First-principles data

Calculations on C [C2/m] (uniaxially strained by +1% along [100]) with SCC-DFTB (tight binding) yield a V/N of 6.1 Å^3/atom. As measured, unstrained C (Fd-3m) has a volume of 5.67 Å³/atom (313 K, diffraction).
Calculations on Se2 Sn1 [P2₁/c] with SevenNet-0+D3(BJ) (machine-learned potential) (remark: doubtful: it relaxed to a cell whose proportions differ from the given one's by over 8%) yield a V/N of 29.3 Å^3/atom. When Se2 Sn1 (P-3m1) is measured, the volume is 25.74 Å³/atom (diffraction).
Calculations on ordered PbMgS₀.₅Se₁.₅ [P4mm] (under 4.5 GPa pressure) with r2SCAN yield a hole effective mass (harmonic mean over directions) of 0.330 m_0.
With PBEsol, we obtain for Al4 Co2 Pt1 [Imm2] a V/N of 13.2 Å^3/atom.
With TASK, we obtain for C2 Si1 Ti3 [P6₃/mmc] ([112̄0]–[0001] shear strain: +0.75%) a mean density of states in a window of roughly ±0.4 eV centred on EF of 0.290 states/eV per atom.
Calculations on Bi2 F8 Fe1 [C2/m] ((001) biaxial strain, ε = +0.5%) with PBEsol yield a V/N of 14.5 Å^3/atom.
With HSE06, we obtain for Ag2 Ge1 S1 Te2 [Cmc2₁] a theoretical energy band gap of 0.65 eV.
With PBEsol, we obtain for wurtzite AlN [P63mc] (+1.5% shear strain between [1-100] and [11-20]) a hole effective mass (harmonic mean over directions) of 0.681 m_0, a strain energy of 0.892 meV atom⁻¹ and a stress in shear of 1.825 GPa.
With HSE06, we obtain for ordered Cs₀.₅Rb₀.₅VN₂ [F4̄3m] ((001) biaxial strain, ε = -2.4%) a theoretical energy band gap of 1.25 eV.
With PBEsol, we obtain for SrZnS2O8 [P-3] an elastic stiffness constant C13 of 33.66 GPa, an elastic stiffness constant C33 of 91.42 GPa, an elastic stiffness constant C44 of 32.11 GPa, a Voigt-Reuss-Hill Poisson ratio ν_VRH of 0.211, a longitudinal sound velocity vl (polycrystalline) of 4.656 km/s and a polycrystalline transverse sound velocity of 2.817 km/s.
With PBEsol+DMFT, we obtain for Ir3 Ru1 [Pm3̄m] (at the lattice parameters of ZrIr₃) a long-time d-shell moment in the paramagnet (maximum over sites) of 0.171 μ_B, a largest instantaneous d-shell magnetic moment of 1.603 μ_B and a quasiparticle mass enhancement of 1.077.
Calculations on Ag1 Al5 Ni2 [P2] with PBEsol yield a V/N of 13.9 Å^3/atom.
With PET-OMAD-S (machine-learned potential), we obtain for half-Heusler ZrPtPb a B0 of 130 GPa.
Calculations on Al4 Co3 Pt1 [Im3̄m] with HISS yield a magnetization M of 0.46 Bohr magnetons per atom.
Calculations on Ir7 Pt1 [Fmm2] with PBEsol yield a V/N of 14.3 Å^3/atom.
With r2SCAN, we obtain for ordered LiTaSe₀.₅Te₁.₅ [P3m1] a V/N of 21.5 Å^3/atom.